First-principles data

Crystal  Symmetry  System  Theory  Result  measured
aluminium tantalate (AlTaO4)  I4_1md  temperature: 300  HSE06 hybrid DFT  lattice thermal conductivity in its best direction at 300 K by the Boltzmann equation in HSE06 10.64 W/(m K); mean lattice thermal conductivity with one isotope of each element at 300 K by the Boltzmann equation in HSE06 10.54 W/(m K); share of the heat-carrying phonons' scattering that is by four-phonon collisions at 300 K by the Boltzmann equation in HSE06 6.8 %; free path beyond which half of the heat is carried at 300 K by the Boltzmann equation in HSE06 37.9 nm; lattice thermal conductivity along a at 300 K by the Boltzmann equation in HSE06 10.64 W/(m K); lattice thermal conductivity along b at 300 K by the Boltzmann equation in HSE06 10.64 W/(m K)  AlTaO4 (C2/m): thermal conductivity 3.9 W/(m K) (polycrystal, 94.5% dense, 298 K, laser flash with DSC heat capacity)
RuZrPo  F-43m  -  HSE06 hybrid DFT  calculated band gap 0.5 eV  -
VNi13O16  P4/mmm  -  r²SCAN+U  volume 10 Å³/atom  -
Ca2TiO4  Fd-3m  -  r²SCAN+U  shear modulus 64 GPa; Young's modulus 165 GPa  -